- As1 Ga1 In1 N1 [P3m1, no. 156], biaxially strained by +0.5% in the (11-20) plane: MACE-MPA-0 (machine-learned potential) average volume per atom 20 Å^3/atom
- Zr5AuSn3 [P63/mcm]: rev-vdW-DF2 N(E) within ~0.4 eV of EF 0.790 states/eV per atom
- Sb2S2Te [I4/mmm]: PET-OMat-S (machine-learned potential) lowest optical phonon frequency at Γ (imaginary shown as negative) -72.56 1/cm
- C2 Ta1 Ti3 [P63/mmc, no. 194]: PET-OMat-S (machine-learned potential) ΔEf -0.6 eV/atom
- Ti3Co3Ge2Si [P-62m], +1% biaxial strain in the (0001) plane, other dimensions held: PBE average nearest-neighbour interatomic distance 2.465 Å, distance from titanium to the closest atom in its first coordination shell 2.622 Å, longest Ti bond length in the first coordination shell 3.226 Å
- Bi1 Sb1 Sn1 Te4 [R3m, no. 160]: rVV10 lowest optical phonon frequency at Γ (imaginary shown as negative) 30.12 1/cm
- zinc blende indium phosphide [F-43m, no. 216], under biaxial strain of +3% in the (001) plane, other dimensions fixed: PBEsol average nearest-neighbour interatomic distance 2.593 Å, distance from phosphorus to the closest atom in its first coordination shell 2.593 Å, longest P bond length in the first coordination shell 2.593 Å
- Mg2GeSnO6 [Cc]: SevenNet-l3i5+D3(BJ) (machine-learned potential) lowest optical phonon frequency at Γ (imaginary shown as negative) 61.51 1/cm
- Ge5Sn7 [Cm]: PBEsol average volume per atom 30 Å^3/atom
- Ga1 Lu1 O3 [P63/mmc, no. 194], biaxially strained by -0.5% in the (0001) plane: PBE energy difference ΔE with respect to the unstrained lattice 0.564 meV atom⁻¹, ⟨σ∥⟩ (tension positive) -1.251 GPa
- VNi2Si [Fm-3m]: rSCAN N(E) within ~0.2 eV of EF 0.716 states/eV per atom, average electron speed at the Fermi level 2.987 10⁵ m/s
- S2 Te1 Zn3 [P3m1, no. 156]: LDA (remark: without LO-TO splitting) maximum zone-center phonon frequency (no LO-TO splitting) 361 1/cm
- manganese telluride, 2D form: r2SCAN+rVV10 magnetic moment 1.4 μ_B/atom
- InGaS2 [P-6m2], +2% biaxial strain in the (0001) plane: PBE+D3 mh* (harmonic average over directions) 0.257 m₀
- CdMn2ZnTe4 [Cm], +1% biaxial strain in the (001) plane: PBEsol longest Cd bond length in the first coordination shell 2.820 Å, strain component in the direction normal to (001) -1.167 %
- MoReSe4 [P-6m2]: LDA (remark: doubtful) average volume per atom 19 Å^3/atom
- Nb1 O6 Pb1 Sr2 [Fm-3m, no. 225]: SevenNet-l3i5 (machine-learned potential) average volume per atom 16 Å^3/atom
- Hf1 O7 Sc2 Si1 [Cm, no. 8]: HSEsol calculated direct band gap 6.560 eV
- magnesium oxide, 2D form: LDA IP 5.0 eV
- Al1 Cr2 Nb1 Se6 [R3, no. 146], biaxially strained by -0.75% in the (0001) plane: PBE magnetic moment 0.4 μ_B/atom
- Fe2 Ni3 Pt3 [P4mm, no. 99], under biaxial strain of +1.5% in the (001) plane, other dimensions fixed: PBEsol magnetic moment 1.2 μ_B/atom
- Co2 Ga1 N1 Ni1 [P4/mmm, no. 123]: PET-OMat-S (machine-learned potential) ΔEf -0.2 eV/atom
- Au2AgIn2 [P3m1], at 6 GPa: r2SCAN+rVV10 N(E) within ~0.2 eV of EF 0.335 states/eV per atom
- N5 Nb3 Zr2 [R-3m, no. 166], at 4.5 gigapascals: PBE (remark: doubtful) N(E) within ~0.2 eV of EF 0.458 states/eV per atom
- S2 Se1 Ti3 [Cm, no. 8], under uniaxial strain of -0.8% in the [100] direction: PBEsol longest S bond length in the first coordination shell 2.510 Å, average Poisson strain 0.161 %
- Cu3 Ni1 Pt1 [R3m, no. 160], biaxially strained by +3% in the (0001) plane: WC calculated bandgap 0.0 eV
- Cs1 O1 Rb1 [F-43m, no. 216], biaxially strained by -0.5% in the (001) plane: PBEsol electron effective mass 0.33 m₀
- Hf1 O6 Sr2 Ti1 [Amm2, no. 38], biaxially strained by -1.5% in the (001) plane: LDA mh* (harmonic average over directions) 1.473 m₀
- Ge1 O8 Si2 Sn1 [Imm2, no. 44]: mBJ calculated bandgap 4.3 eV
- InGa3AlSb5 [Imm2], -2.4% biaxial strain in the (001) plane: PBE ⟨σ∥⟩ (tension positive) -1.860 GPa
- rutile zinc fluoride, under uniaxial strain of -0.8% in the [100] direction: PBEsol average volume per atom 12 Å^3/atom [experimental value: unstrained ZnF2 (P42/mnm): volume = 11.56 Å³/atom (diffraction)]
- C6 Mn3 Pr2 [Cmmm, no. 65]: PBE average volume per atom 11 Å^3/atom